First-principles data

At the DFT-HSE06 level, CuAu-ordered InGaSb2 shows a theoretical minimum vertical band gap of 0.151 eV. Experimentally, Ga0.5In0.5Sb (alloy, F-43m) has a band gap of 0.43 eV. At the HSEsol level, Sc2ZrGeO7 (Cmc21, #36) shows a theoretical minimum vertical band gap of 3.421 eV. At the DFT-HSE06 level, a two-dimensional crystal of MoSeS shows a theoretical minimum vertical band gap of 2.002 eV. According to HSE06@PBE, GaAl2N3 (Cm, #8) (ε_[100] = -2.4%, uniaxial) has a theoretical minimum vertical band gap of 4.505 eV. Experiment gives GaAl2N3 (alloy, P63mc) a band gap of 4.87 eV (film, optical transmittance and reflectance). According to GW (G0W0@PBE), LiCl (I4/mmm, #139) has a theoretical minimum vertical band gap of 8.486 eV. As measured, LiCl (Fm-3m) has a band gap of 9.4 eV. According to HSE06@PBE, zinc-blende ZnSe ((111) in-plane biaxial strain of +3%, no out-of-plane cell relaxation) has a theoretical minimum vertical band gap of 1.746 eV. When unstrained ZnSe (F-43m) is measured, the band gap is 2.67 eV (300 K, direct). According to GLLB-SC, a two-dimensional crystal of SnGeSe2 (uniaxially strained in-plane by +3.2%, normal to a shortest lattice vector, remaining dimensions unchanged) has a theoretical minimum vertical band gap of 1.853 eV. According to HSE06@PBE, CdZnSnO4 (Pmc21, #26) has a theoretical minimum vertical band gap of 2.358 eV. At the WC level, Na2GeO3 (Cmc21, #36) (-1.5% isotropic strain within the (001) plane) shows a theoretical minimum vertical band gap of 3.485 eV. At the GW (G0W0@LDA) level, BaSe (Fm-3m, #225) (in the unit cell of BaS) shows a theoretical minimum vertical band gap of 2.964 eV. In experiments on unstrained BaSe (NaCl structure, Fm-3m), the smallest direct gap is 3.66 eV (2 K, at X). According to GW (G0W0@PBE), ZrPdS4 (P2/m, #10) has a theoretical minimum vertical band gap of 1.073 eV. At the DFT-HSE06 level, In2GaAl2P5 (R3m, #160) (ε_[1-100] = +3.6%, uniaxial) shows a theoretical minimum vertical band gap of 1.712 eV. According to PBEsol+D3(BJ), K2SnGeCl6 (Pm, #6) (+0.75% isotropic strain within the (100) plane) has a theoretical minimum vertical band gap of 3.067 eV. According to r²SCAN+rVV10, HfZrSnO6 (P3m1) (at 10 GPa) has a theoretical minimum vertical band gap of 3.674 eV. According to WC, cubic CsSnBr3 (Pm-3m) has a theoretical minimum vertical band gap of 0.198 eV. At the DFT-PBE level, a two-dimensional crystal of Cu2Ga2SSe3 (remark: doubtful: the gap is so narrow that the bands may be crossed or inverted) shows a theoretical minimum vertical band gap of 0.236 eV. At the PBE+D3(BJ) level, Zn5SSe4 (R3m, #160) (-0.5% isotropic strain within the (0001) plane) shows a theoretical minimum vertical band gap of 1.412 eV. Experimentally, ZnS0.2Se0.8 (P63mc) has a band gap of 2.84 eV (nanostructure, UV-vis absorption edge). At the DFT-PBE level, Pb2HfTiO6 (P4/mmm, #123) shows a theoretical minimum vertical band gap of 1.560 eV. At the DFT-HSE06 level, K2AgAlCl6 (Fm-3m, #225) (+0.8% isotropic strain within the (001) plane) shows a theoretical minimum vertical band gap of 3.635 eV. According to GW (G0W0@PBE), orthorhombic BaTiO3 (under 2.5 GPa pressure) has a theoretical minimum vertical band gap of 3.736 eV. In the lab, BaTiO3 (tetragonal, P4mm) at ambient pressure shows a smallest direct gap of 3.05 eV (single crystal, 298 K, from k^2 extrapolation, optical absorption edge). According to HSE06@PBE, Ga2S3 (R-3c, #167) has a theoretical minimum vertical band gap of 1.629 eV. Experiment gives Ga2S3 (Cc) a band gap of 3.2 eV. According to DFT-PBEsol, Ag5Cl3I2 (Immm, #71) (+3% isotropic strain within the (001) plane) has a theoretical minimum vertical band gap of 0.494 eV. At the HSE03 level, LuInO3 (P63/mmc) shows a theoretical minimum vertical band gap of 3.394 eV. At the DFT-PBE level, Li2TaNbO6 (R-3, #148) (+1% isotropic strain within the (0001) plane) shows a theoretical minimum vertical band gap of 2.938 eV. According to GW (G0W0@PBE), K2TaNbO6 (Fm-3m, #225) has a theoretical minimum vertical band gap of 2.926 eV. At the GLLB-SC level, Li2SrSiO4 (P3121, #152) shows a theoretical minimum vertical band gap of 8.925 eV. According to DFT-PBE, Sr2TiSnO6 (Fm-3m, #225) (+1% isotropic strain within the (001) plane) has a theoretical minimum vertical band gap of 3.078 eV. According to PBE0@PBE, W3MoSe4Te4 (Pmm2, #25) (+3% isotropic strain within the (010) plane) has a theoretical minimum vertical band gap of 1.857 eV. According to GW (G0W0@PBE), ScAlN2 (P4/mmm, #123) (+2% [100] uniaxial strain, lateral dimensions fixed) has a theoretical minimum vertical band gap of 1.715 eV. According to DFT-PBEsol, zinc-blende AlP (F-43m, #216) (in the unit cell of GaP) has a theoretical minimum vertical band gap of 3.264 eV. As measured, unstrained AlP (F-43m) has a smallest direct gap of 3.62 eV. According to HSE06@PBE, ZnSnO2 (Pm) has a theoretical minimum vertical band gap of 1.343 eV. At the HSE06@PBE level, In2AlGaO6 (Cm) (-0.8% biaxial strain in the (001) plane) shows a theoretical minimum vertical band gap of 3.452 eV.